DFT results

Calculations on Pt₆Ag₂Zn (Fmmm) (under biaxial strain of +3.6% in the (001) plane) with DFT (PBEsol) yield a cell volume per atom of 15.4 A^3/atom.
With DFT (PBEsol), we obtain for ordered Hf₀.₅Zr₀.₅Co₂ (F4̄3m) a cell volume per atom of 13.0 A^3/atom.
With PET-OMat-S (machine-learned potential), we obtain for ordered HfPdSi₀.₅Ge₁.₅ (Amm2) a cell volume per atom of 17.5 A^3/atom.
With DFT (LDA), we obtain for KInI₃ (R3̄) a cell volume per atom of 40.4 A^3/atom.
Calculations on C₄H₁₂F₄O₂S₂Sn₂ (P1̄) with CHGNet 0.3.0+D3(BJ) (machine-learned potential) yield a cell volume per atom of 11.1 A^3/atom. Experiment gives it a volume of 11.90 Å³/atom (100 K, diffraction).
With PET-OMAD-S (machine-learned potential), we obtain for ordered Rb₀.₂₅Li₀.₇₅GaH (Pm) a cell volume per atom of 18.5 A^3/atom.
With BEEF-vdW, we obtain for ZnGaSnAs3 (Imm2) a cell volume per atom of 26.1 A^3/atom.
With MS0, we obtain for CaMgPH (P6₃mc) a cell volume per atom of 18.8 A^3/atom.